DFT results

According to HSE06+D3(BJ), TiSn2S4Se2 (P-3m1) has a theoretical band gap of 1.16 eV.

At the mBEEF level, CrRhNi2 (F222) (+1.2% biaxial strain in the (001) plane) shows a density of states within about 0.4 eV of the Fermi level of 1.000 states/eV per atom, a spin polarisation near the Fermi level of -17.83 % and a largest spin moment on one atom of 2.988 μB.

According to MS-B86bl, Pd6PtCr (P4/mmm, tetragonal) has a magnetic moment of 0.28 μB per atom.

According to SCAN+rVV10, Ti2SiGeO8 (I-4m2, tetragonal) (constrained to the Zr2SiGeO8 lattice) has a hole mass (harmonic mean over directions) of 2.631 m_e and a median energy of the optical transitions of 5.295 eV.

According to PET-OMat-S (machine-learned potential), NiNb2As (P2_1/m, monoclinic) has a lowest optical phonon at the zone centre (negative if imaginary) of 79.17 cm⁻¹.

According to PBEsol, scheelite-type scandium vanadate (I4_1/a, tetragonal) (remark: doubtful) has a hole mass (harmonic mean over directions) of 1.745 m_e.

According to BEEF-vdW, Cu2HgFrS2 (C2/m, monoclinic) has a volume of 32.0 Å³ per atom.

According to GFN1-xTB (tight binding), Al5P2As2Sb (R3m, rhombohedral) has a volume of 22.1 Å³ per atom.

At the HSE06 level, silica (SiO2) (P2_12_12_1, orthorhombic) (-1% equibiaxial strain in (001)) shows a theoretical smallest direct gap of 7.439 eV. As measured, unstrained SiO2 (P42/mnm) has an optical gap of 8.75 eV (single crystal, 290 K, optical absorption threshold).

According to r²SCAN-L, MgSn2Pb2Se5 (R3m, rhombohedral) has a theoretical smallest direct gap of 0.335 eV.

At the PBEsol level, Ir8Ni3 (C2/m) (at 2.5 GPa) shows a density of states within about 0.4 eV of the Fermi level of 1.165 states/eV per atom.

At the HSE06 level, Zn2AuBaGe (I4mm, tetragonal) (remark: without LO-TO splitting) shows a highest zone-center phonon of 181 cm⁻¹.

According to PBEsol, CaPbF6 (R-3) has a volume of 12.6 Å³ per atom.

At the PBEsol level, SnMn4C2As (P-6m2, hexagonal) (remark: not the ground state) shows a theoretical band gap of 0.00 eV.

According to rVV10, carbon dioxide (CO2) (R-3m, rhombohedral) (under 1 GPa) has an onset of strong absorption (10 per μm) of 7.482 eV, a reflectance at 589 nm of 6.151 %, a refractive index at 589 nm of 1.660, an extinction coefficient at 589 nm of 0.000, a refractive index at 193 nm of 2.072 and an extinction coefficient at 193 nm of 0.000. As measured, CO2 (cubic) at ambient pressure has a refractive index of 1.4 (at 589 nm, solid CO2).

According to PBEsol, Zn2CdMgSe2S2 (Cm, monoclinic) has a density of 4.427 g/cm³, a mean distance to the nearest neighbour of 2.407 Å, a lattice constant a of 14.93 Å, a lattice constant b of 4.004 Å, a lattice constant c of 6.931 Å and a β of the conventional cell of 117.6 °.

At the r2SCAN level, NbTaK2O6 (Cm, monoclinic) (ε_[001] = +2%, uniaxial) shows a lattice constant a of 5.635 Å, a lattice constant b of 5.632 Å, a lattice constant c of 8.157 Å, a density of 5.748 g/cm³, a mean distance to the nearest neighbour of 2.086 Å and a shortest distance from O to its first shell of neighbours of 1.877 Å.

At the RPA@r²SCAN level, WCo (Pmma) (remark: doubtful: it includes the strain energy of another functional's geometry) shows a formation energy of 0.15 eV per atom.

According to r2SCAN, Pd4ZrHf3Ge4 (Cm, monoclinic) (ε_[100] = +1%, uniaxial) has a density of states within about 0.4 eV of the Fermi level of 0.242 states/eV per atom, an energy relative to the unstrained cell of 0.887 meV/atom and a uniaxial stress, positive in tension of 1.627 GPa.

At the PBEsol level, Mg2SiO4 (P-3m1) (-1.6% biaxial strain in the (0001) plane) shows a volume of 10.2 Å³ per atom. When unstrained Mg2SiO4 (Pnma) is measured, the volume is 10.34 Å³/atom (diffraction).

At the r²SCAN+D3(BJ) level, beta-acetonitrile (MeCN) (Cmc2_1, orthorhombic) (ε_[010] = +1.5%, uniaxial) shows an energy relative to the unstrained cell of 0.118 meV/atom and a uniaxial stress, positive in tension of 0.265 GPa.

According to HSE06, Hg2Zn3MgTe6 (C2, monoclinic) (+1.6% equibiaxial strain in (001)) has a volume of 32.1 Å³ per atom.

According to LDA, Zr2FeIr (P4/mmm) (spins 120° spiral) has a magnetic moment of 0.00 μB per atom.

According to MACE-MPA-0 (machine-learned potential), SnIn2S4 (Cmcm, orthorhombic) has a bulk modulus of 58 GPa.

According to r²SCAN+rVV10, carbon diselenide (CSe2) (Pa-3, cubic) (under 4 GPa) has an enthalpy relative to the P42/mnm structure of -13.88 meV/atom.

According to LDA, trigonal selenium (remark: without LO-TO splitting) has a highest zone-center phonon of 199 cm⁻¹. In experiments on it, the highest zone-centre phonon is 236 cm⁻¹ (chain-structured selenium, powder, Raman spectroscopy).

At the r2SCAN level, Mg3Hg3Se4Te2 (P3m1) shows a volume of 30.1 Å³ per atom.

According to r2SCAN, Sn8Pt3Pd (Pm-3m, cubic) has a formation energy of -0.41 eV per atom.

At the r2SCAN level, Ga2Ir3Fe (P4/mmm, tetragonal) shows a magnetic moment of 0.73 μB per atom.

At the PBEsol level, LiAu8 (I4/mmm, tetragonal) (constrained to the Pt8Li lattice) shows a bulk modulus of 298 GPa.

At the BLYP level, Ti4Si3O (Cmmm, orthorhombic) shows a density of states within about 0.2 eV of the Fermi level of 0.683 states/eV per atom.

According to PBEsol, Ni4MnCo (Pm, monoclinic) has a density of 9.086 g/cm³, a mean distance to the nearest neighbour of 2.445 Å, a lattice constant a of 4.278 Å, a lattice constant b of 2.467 Å, a lattice constant c of 6.037 Å and a β of the conventional cell of 90.09 °.